When Hf5CN4 in #166 is calculated with PET-MAD-S 1.6 (machine-learned potential), the Voigt–Reuss–Hill shear modulus is 142.2 GPa, the modulus of elasticity (Hill average) is 352.2 GPa, the elastic tensor component C11 is 405.1 GPa, the elastic tensor component C12 is 117.5 GPa, the elastic tensor component C13 is 152.8 GPa and the elastic tensor component C33 is 364.1 GPa. When PdPtGeSi in #31 is calculated with PET-OMat-S (machine-learned potential), the Voigt–Reuss–Hill shear modulus is 53.17 GPa and the modulus of elasticity (Hill average) is 142.1 GPa. We ran SevenNet-0 (machine-learned potential) on NbSnO4 in Cmmm and found that its Voigt–Reuss–Hill shear modulus is 66.56 GPa and its modulus of elasticity (Hill average) is 178.0 GPa. When alpha-GeTe in R3m is calculated with MACE-MPA-0 (machine-learned potential), the Voigt–Reuss–Hill shear modulus is 14.93 GPa, the modulus of elasticity (Hill average) is 38.58 GPa, the elastic tensor component C11 is 72.86 GPa, the elastic tensor component C12 is 20.48 GPa, the elastic tensor component C13 is 20.36 GPa and the elastic tensor component C33 is 32.19 GPa. Experiment gives it a shear modulus of 23.4 GPa (ultrasonic pulse-echo time of flight) and a Young's modulus of 50.9 GPa (resonant ultrasound spectroscopy at room temperature). When zinc-blende GaN in F-43m is calculated with DFT (PBE), the Voigt–Reuss–Hill shear modulus is 103.3 GPa, the modulus of elasticity (Hill average) is 257.8 GPa, the elastic tensor component C11 is 252.6 GPa, the elastic tensor component C12 is 129.8 GPa and the elastic tensor component C44 is 146.3 GPa. In experiments on it, the C11 is 285 GPa (4.7 K, picosecond acoustics). In experiments on GaN (F-43m), the Young's modulus is 293 GPa (film, Berkovich nanoindentation), the C12 is 149 GPa (film, 515 nm, 295 K, surface Brillouin scattering) and the C44 is 157.7 GPa (film, 515 nm, 295 K, surface Brillouin scattering). In experiments on GaN (P63mc), the shear modulus is 118 GPa. We ran PET-MAD-S 1.6+D3(BJ) (machine-learned potential) on aluminum antimonide (AlSb) and found that its Voigt–Reuss–Hill shear modulus is 26.25 GPa, its modulus of elasticity (Hill average) is 67.44 GPa, its elastic tensor component C11 is 74.95 GPa, its elastic tensor component C12 is 40.83 GPa, its elastic tensor component C44 is 35.04 GPa and its ν (Hill average) is 0.285. Measurements on it find a shear modulus of 31.1 GPa (zincblende, isotropic polycrystal average), a Young's modulus of 83 GPa (polycrystal, 298 K), a C11 of 87.7 GPa, a C12 of 44.2 GPa (ZnS type, single crystal, adiabatic), a C44 of 41.6 GPa (300 K) and a Poisson's ratio of 0.33 (zincblende). We ran TPSS on cubic perovskite PbSnO3 in Pm-3m and found that its Voigt–Reuss–Hill shear modulus is 87.93 GPa, its modulus of elasticity (Hill average) is 224.0 GPa, its elastic tensor component C11 is 300.9 GPa, its elastic tensor component C12 is 96.80 GPa and its elastic tensor component C44 is 79.61 GPa. When HfGeN2 in #123 is calculated with PET-MAD-S 1.6 (machine-learned potential), the Voigt–Reuss–Hill shear modulus is 111.1 GPa, the modulus of elasticity (Hill average) is 284.5 GPa, the elastic tensor component C11 is 383.8 GPa, the elastic tensor component C12 is 146.3 GPa, the elastic tensor component C13 is 114.3 GPa and the elastic tensor component C33 is 423.2 GPa.